K2VO2(PO4) (P21/c): theory against experiment

### Volume
| source | value | notes |
|---|---|---|
| expt. | 16.20 Å³/atom | 296 K, diffraction |
| r²SCAN | 16.16 Å³/atom | calculated |